{"formula": "W5V3", "sg": "R-3m, #166", "xc": "r²SCAN", "G [GPa]": 100, "Young's modulus E [GPa]": 268}
{"formula": "sudburyite (PdSb)", "sg": "P63/mmc", "xc": "r²SCAN", "G [GPa]": 33, "Young's modulus E [GPa]": 91}
{"formula": "Au3Na8", "sg": "R-3m, #166", "xc": "r2SCAN+rVV10", "G [GPa]": 7, "Young's modulus E [GPa]": 20}
{"formula": "Al2GaP3", "sg": "Cc, #9", "xc": "r2SCAN+rVV10", "G [GPa]": 53, "Young's modulus E [GPa]": 133}
{"formula": "RbScO2", "sg": "P63/mmc", "xc": "r²SCAN", "G [GPa]": 63, "Young's modulus E [GPa]": 158}
{"formula": "Y2Ge", "sg": "Cmcm, #63", "xc": "GGA-PBEsol", "G [GPa]": 34, "Young's modulus E [GPa]": 87}
{"formula": "Zn3Ti2O7", "sg": "Cmc21", "xc": "r²SCAN", "G [GPa]": 77, "Young's modulus E [GPa]": 200}
{"formula": "AlGeTe", "sg": "R-3m, #166", "xc": "r2SCAN+rVV10", "G [GPa]": 21, "Young's modulus E [GPa]": 52}
{"formula": "Ni2FeTi3(PO4)6", "sg": "R3", "xc": "r2SCAN+U", "G [GPa]": 58, "Young's modulus E [GPa]": 153}
{"formula": "MnFeGa2", "sg": "P4/mmm", "xc": "r2SCAN+rVV10", "G [GPa]": 68, "Young's modulus E [GPa]": 172}
{"formula": "SrTe2", "sg": "I4/mcm, #140", "xc": "r²SCAN", "G [GPa]": 21, "Young's modulus E [GPa]": 52}
{"formula": "CrMnMg30O32", "sg": "P4/mmm, #123", "xc": "r2SCAN+U", "G [GPa]": 116, "Young's modulus E [GPa]": 283}
{"formula": "CdBi2O2Se2", "sg": "P42/nmc, #137", "xc": "r2SCAN+rVV10", "G [GPa]": 29, "Young's modulus E [GPa]": 77}
{"formula": "Gd2W3O12", "sg": "C2/c", "xc": "r²SCAN", "G [GPa]": 37, "Young's modulus E [GPa]": 96}
{"formula": "Ti3Hf2N4", "sg": "P-3m1, #164", "xc": "r²SCAN", "G [GPa]": 143, "Young's modulus E [GPa]": 358}
{"formula": "AlY", "sg": "Cmcm, #63", "xc": "r²SCAN", "G [GPa]": 36, "Young's modulus E [GPa]": 92}
{"formula": "Nb4Ta4Ti", "sg": "I4/mmm, #139", "xc": "r²SCAN", "G [GPa]": 43, "Young's modulus E [GPa]": 120}
{"formula": "Ti5O", "sg": "C2/m, #12", "xc": "r²SCAN", "G [GPa]": 73, "Young's modulus E [GPa]": 188}
{"formula": "AgLaCa2F8", "sg": "P4/mmm, #123", "xc": "r²SCAN", "G [GPa]": 33, "Young's modulus E [GPa]": 88}
{"formula": "Ca2AuN", "sg": "Cmcm", "xc": "r²SCAN", "G [GPa]": 34, "Young's modulus E [GPa]": 86}
{"formula": "ErLa3O6", "sg": "R-3, #148", "xc": "r²SCAN", "G [GPa]": 46, "Young's modulus E [GPa]": 124}
{"formula": "Sn4Ni3", "sg": "C2/m, #12", "measured": "shear modulus = 50 GPa (293 K, from Young's modulus and Poisson's ratio measured in compression), Young's modulus = 135.3 GPa (nanoindentation)", "xc": "GGA-PBEsol", "G [GPa]": 55, "Young's modulus E [GPa]": 143}
{"formula": "Mn3(AsO4)2 (manganese(II) arsenate)", "sg": "I-4, #82", "xc": "r2SCAN+U", "G [GPa]": 39, "Young's modulus E [GPa]": 104}
{"formula": "Cr3Hf2Si", "sg": "P63/mmc, #194", "xc": "r²SCAN", "G [GPa]": 87, "Young's modulus E [GPa]": 213}
{"formula": "Ir2NdB2", "sg": "Fddd, #70", "xc": "r²SCAN", "G [GPa]": 57, "Young's modulus E [GPa]": 156}
{"formula": "T′-La438", "xc": "r2SCAN+U", "G [GPa]": 60, "Young's modulus E [GPa]": 159}
{"formula": "2H graphite (carbon)", "measured": "shear modulus = 9.7 GPa (graphite, polycrystal, 298 K, isotropic graphite, extrapolated to zero porosity), Young's modulus = 1000 GPa (graphite, single crystal, whisker, tensile modulus along whisker axis)", "xc": "r2SCAN+rVV10", "G [GPa]": 121, "Young's modulus E [GPa]": 291}
{"formula": "KScTe4", "sg": "P4/nbm", "xc": "r²SCAN", "G [GPa]": 19, "Young's modulus E [GPa]": 47}
{"formula": "V3MgO9", "sg": "C2/c, #15", "xc": "r2SCAN+U", "G [GPa]": 18, "Young's modulus E [GPa]": 44}
{"formula": "La2PtCu3", "sg": "Fmmm", "xc": "r²SCAN", "G [GPa]": 14, "Young's modulus E [GPa]": 40}
{"formula": "La4Sb3S", "sg": "R-3m, #166", "xc": "r2SCAN+rVV10", "G [GPa]": 36, "Young's modulus E [GPa]": 90}
{"formula": "MnSrSbF", "sg": "P4/nmm, #129", "xc": "r²SCAN", "G [GPa]": 29, "Young's modulus E [GPa]": 72}